{"compound": "hexagonal InGaO3", "lab value": "a = 3.31, c = 12.039 Å (diffraction)", "method": "r2SCAN+rVV10", "lattice constant a [angstrom]": 3.313, "length of lattice vector c [angstrom]": 12.013}
{"compound": "BaMgF4", "space_group": "Cmc21", "method": "PBE+D3", "high-frequency dielectric constant": 2.30}
{"compound": "rutile TiO2", "space_group": "P42/mnm", "lab value": "refractive index 2.7 (rutile, visible), size of the birefringence 0.287 (rutile, mean value)", "method": "PBEsol", "remark": "of the electrons alone, at long wavelengths", "RI": 2.81, "birefringence": 0.252}
{"compound": "Na2CdGe2S6", "space_group": "Cc", "system": "on the r2SCAN structure", "method": "LC-ωPBE", "calculated minimum vertical gap between the valence and conduction bands [eV]": 8.48}
{"compound": "NaYbS2", "space_group": "R-3m", "lab value": "a = 3.904 Å (tabulated as the in-plane octahedron edge)", "method": "PBEsol", "lattice constant a [angstrom]": 3.890, "length of lattice vector c [angstrom]": 19.688}
{"compound": "bcc Fe", "lab value": "bulk modulus 170 GPa (isothermal)", "method": "PBEsol, Reuss's bound at 300 K, on the crystal relaxed again in that", "bulk elastic modulus [GPa]": 216}
{"compound": "NaYTe4O10", "space_group": "P42/nbc", "lab value": "volume 16.82 Å³/atom (298 K, diffraction)", "method": "r2SCAN+D3", "V/N [Å^3/atom]": 16.6}
{"compound": "VCl3", "space_group": "R-3", "lab value": "VCl3 (R-3): band gap 2.08 eV (film, 1 layer, 4.3 K, scanning tunnelling spectroscopy)", "method": "HSEsol", "calculated minimum vertical gap between the valence and conduction bands [eV]": 2.42}
{"compound": "Cs2AgF4", "space_group": "Cmce", "lab value": "Cs2AgF4 (I4/mmm): volume 21.27 Å³/atom (diffraction)", "method": "RPBE", "V/N [Å^3/atom]": 25.4}
{"compound": "rock salt SrSe", "lab value": "zone-centre LO phonon 201 cm⁻¹", "method": "HSE06", "highest zone-center phonon frequency with LO-TO splitting [1/cm]": 201, "ω_LO(Γ) [1/cm]": 201}
{"compound": "B3 BeS", "system": "on the r2SCAN structure", "lab value": "band gap 5.5 eV", "method": "G0W0@HSE06", "calculated band gap E_g [eV]": 5.04}
{"compound": "defect chalcopyrite CdIn2Te4", "lab value": "a = 6.19 Å", "method": "r2SCAN", "lattice constant a [angstrom]": 6.359, "length of lattice vector c [angstrom]": 12.573}
{"compound": "alpha-CaB4O7", "method": "r2SCANh", "calculated band gap E_g [eV]": 7.32}
{"compound": "KVO3", "space_group": "Pbcm", "lab value": "volume 15.87 Å³/atom (diffraction)", "method": "HSE06", "V/N [Å^3/atom]": 16.3}
{"compound": "MgBr2", "space_group": "P-3m1", "lab value": "formation enthalpy -123.7 kcal/mol, or -1.788 eV/atom (CdI2 type, 298 K)", "method": "HSE06", "ΔE_f [eV atom⁻¹]": -1.66}
{"compound": "RhAs3", "space_group": "Im-3", "lab value": "a = 8.451 Å (skutterudite, 298 K)", "method": "r2SCAN0", "lattice constant a [angstrom]": 8.419}
{"compound": "FeB-type TiSi", "space_group": "Pnma", "lab value": "a = 6.55, b = 3.64, c = 4.99 Å (published cell of synthetic TiSi, on the paper's own axes)", "method": "r2SCAN", "lattice constant a [angstrom]": 6.508, "cell length b [angstrom]": 3.631, "length of lattice vector c [angstrom]": 4.990}
{"compound": "NiWO4", "space_group": "P2/c", "method": "r2SCAN+rVV10", "remark": "the highest of several in any direction; with HSE06's ε∞", "ω_LO(Γ) [1/cm]": 901}
{"compound": "CsCl-type CsBr", "space_group": "Pm-3m", "lab value": "zone-centre LO phonon 112 cm⁻¹ (infrared reflectivity oscillator fit)", "method": "PBE+D3", "highest zone-center phonon frequency with LO-TO splitting [1/cm]": 108, "ω_LO(Γ) [1/cm]": 108}
{"compound": "alpha-CuInSe2", "lab value": "volume 24.26 Å³/atom (diffraction)", "method": "SCAN", "V/N [Å^3/atom]": 24.4}
{"compound": "Pd", "lab value": "shear modulus 43.5 GPa (fcc), Young's modulus 121 GPa (fcc, 293 K, dynamic), Poisson's ratio 0.39 (polycrystal, 295 K), C11 227.1 GPa (single crystal, 300 K), C12 176 GPa (fcc, 298 K)", "method": "BEEF-vdW", "rigidity modulus μ of the isotropic aggregate [GPa]": 46.7, "orientation-averaged Young's modulus [GPa]": 126, "orientation-averaged Poisson's ratio": 0.354, "C11 [GPa]": 180, "C12 [GPa]": 127, "C13 [GPa]": 127}
{"compound": "rhombohedral Sb", "lab value": "a = 4.308 Å (grey, rhombohedral)", "method": "MS2", "lattice constant a [angstrom]": 4.338, "length of lattice vector c [angstrom]": 11.025}
{"compound": "Ba2ZnV2O8", "space_group": "P21/c", "system": "on the r2SCAN structure", "method": "CAM-B3LYP", "calculated minimum vertical gap between the valence and conduction bands [eV]": 8.37}
{"compound": "KSi2P3", "space_group": "C2/c", "method": "B3LYP", "calculated minimum vertical gap between the valence and conduction bands [eV]": 2.33}
{"compound": "AlB2-type MnB2", "space_group": "P6/mmm", "lab value": "formation enthalpy -94.2 kJ/mol (298 K)", "method": "MACE-MPA-0 (a learned potential that was trained on PBE), at its own relaxed structure and not DFT's", "ΔE_f [eV atom⁻¹]": -0.31}
{"compound": "pyrite-type PtSb2", "space_group": "Pa-3", "lab value": "volume 22.28 Å³/atom (diffraction)", "method": "vdW-DF3-opt2", "V/N [Å^3/atom]": 23.1}
{"compound": "alpha-MnAs", "space_group": "P63/mmc", "lab value": "formation enthalpy -57.7 kJ/mol, or -0.299 eV/atom (NiAs type, 298 K)", "method": "r2SCAN+rVV10", "ΔE_f [eV atom⁻¹]": -0.46}
{"compound": "Mo", "lab value": "longitudinal speed of sound 6.29 km/s (293 K), transverse speed of sound 3350 m/s (298 K), Debye temperature 450 K (calorimetric, low-temperature limit)", "method": "rev-vdW-DF2", "longitudinal sound velocity [km s⁻¹]": 6.50, "transverse sound velocity [km s⁻¹]": 3.45, "T_Debye [K]": 458}
{"compound": "Mn3Sn", "space_group": "P63/mmc", "lab value": "bulk modulus 64.5 GPa (hexagonal kagome, antiferromagnetic, single crystal, 300 K, resonant ultrasound spectroscopy)", "method": "revPBE+D3", "bulk elastic modulus [GPa]": 126}
{"compound": "InAs", "system": "on the r2SCAN+rVV10 structure", "lab value": "band gap 0.36 eV", "method": "G0W0@r2SCAN", "calculated band gap E_g [eV]": 0.39}
{"compound": "eulytine-type Bi4Ge3O12", "lab value": "band gap 4.1 eV (eulytite, 298 K, approximate)", "method": "HSE06", "calculated band gap E_g [eV]": 5.00}
{"compound": "cryolite-type K3YF6", "space_group": "P21/c", "method": "SCAN", "ΔE_f [eV atom⁻¹]": -3.60}